Simulation summary

## Mn2PtNi5 in P4/mmm, No. 123
DFT (PBEsol) results
electronic density of states near the Fermi level (within about 0.2 eV): 1.081 states/eV per atom
spin polarization ratio near the Fermi energy: 13.11 %
maximum atom-resolved spin moment: 3.236 μ_B

## LuNbO4 in P-4m2, No. 115, at 12 GPa
DFT (PBE) results
harmonic average of the effective mass of holes over crystal directions: 1.383 m0

## LiMnAs in P4/nmm, No. 129
SevenNet-l3i5 (machine-learned potential) results
formation energy: -0.3 eV atom⁻¹

## Sn3Zn3As4 in P-42m, No. 111, at 1 GPa
PET-OMat-S (machine-learned potential) results
V/N: 26 Å3/atom

## LiFeS2O8 in C2/m, No. 12, (100) in-plane biaxial strain of +1.5%
HSEsol results
calculated electronic band gap: 3.0 eV

## Cr4AlGeC2 in P-6m2, No. 187
DFT (PBEsol) results
V/N: 11 Å3/atom

## LaTaN2F2 in Cmc21, +3.38% shear strain between [001] and [010]
WC results
calculated electronic band gap: 2.3 eV

## GeBiSbTe4 in C2/m, No. 12, (001) in-plane biaxial strain of -1.6%
MACE-MPA-0 (machine-learned potential) results
V/N: 31 Å3/atom

## WNbS3Se in P3m1
PBE+D3(BJ) results
formation energy: -0.9 eV atom⁻¹

## TaSi7C8 in P3m1, No. 156
DFT (PBE) results
volumetric mass density: 4.467 g/cm³
mean nearest-neighbor separation: 1.912 Å
a-axis length: 3.128 Å
cell parameter along the c axis: 20.78 Å
mean distance d_avg of the 4 nearest atoms from the Ta site: 2.074 Å

## CaCo6Sb3As in P-6m2, No. 187
DFT (PBE) results
V/N: 15 Å3/atom

## BP in P6_3/mmc, No. 194
r2SCAN+rVV10 results
V/N: 16 Å3/atom
observed: BP (F-43m): volume = 11.68 Å³/atom (diffraction)

## LaMnCuIr2As12 in P-1, No. 2
DFT (PBE) results
formation energy: -0.3 eV atom⁻¹

## CaPb3I8, nanosheet, biaxially strained in plane by +3%
r2SCAN+rVV10 results
ionization potential: 6.8 eV

## TaSbS5 in I4mm, No. 107
DFT (PBEsol) results
volumetric mass density: 3.332 g/cm³
mean nearest-neighbor separation: 2.352 Å
a-axis length: 6.060 Å
cell parameter along the c axis: 12.57 Å
mean distance d_avg of the 2 nearest atoms from the S site: 2.571 Å

## LaCu2Sn2 in P4/nmm, No. 129, uniaxial strain ε = +3% along [001]
DFT (PBE) results
V/N: 22 Å3/atom
observed: unstrained LaCu2Sn2 (P4/nmm): volume = 20.94 Å³/atom (diffraction)